sarcopside Fe3P2O8 in P21/c, no. 14 | PBE+U | net magnetic moment μ 0.00 μB per atom
SrZrAs2 in R-3m | PBE | frequency of the lowest Γ-point optical mode (negative values denote imaginary frequencies) 106.7 cm^-1
2H-AlN | PBE+D3(BJ) | volume 10.5 Å3/atom; vs observed: volume 10.43 Å³/atom (diffraction)
B2 RuAl in Pm-3m, no. 221, -4.5% uniaxial deformation along [001] | LDA (remark: without LO-TO splitting) | highest-frequency Γ mode without LO–TO splitting 339 cm^-1
HfCo4As2 in Pmn21 | PBE | lattice constant a 3.706 Å | lattice parameter b 7.052 Å | c-axis length 7.049 Å
iron cobalt silicide FeCoSi4 in R-3m, no. 166, uniaxially strained by +2.4% along [1-100], zero transverse strain | PET-OMat-S (machine-learned potential) | strain energy E_s 3.786 meV atom⁻¹ | σ_uniaxial (tensile > 0) 4.182 GPa
barium titanium tin oxide Ba2TiSnO6 in P4/mmm, no. 123, -1% biaxial strain parallel to (001) | SevenNet-l3i5 (machine-learned potential) | strain energy E_s 2.705 meV atom⁻¹ | mean biaxial stress (tension positive) -3.175 GPa
ordered AlSb0.25As0.75 in Pmm2, no. 25 | PET-OMat-S (machine-learned potential) | Debye temperature from elastic constants 352.1 K
WMoN2 in Imm2, +0.8% biaxial strain in the (010) plane | AM05 | density of states within about 0.2 eV of the Fermi energy 0.432 states/eV per atom
Gd2Ge3N4O3 in P-421m, no. 113 | PBE+U | E_form -1.63 eV/atom
Ge5Si9 in R3m, no. 160, -1.5% biaxial strain parallel to (0001) | PBEsol | calculated minimum direct energy gap 1.087 eV
Ga4Al4Sb3As5 in Pm, no. 6 | PBEsol | volume 24.9 Å3/atom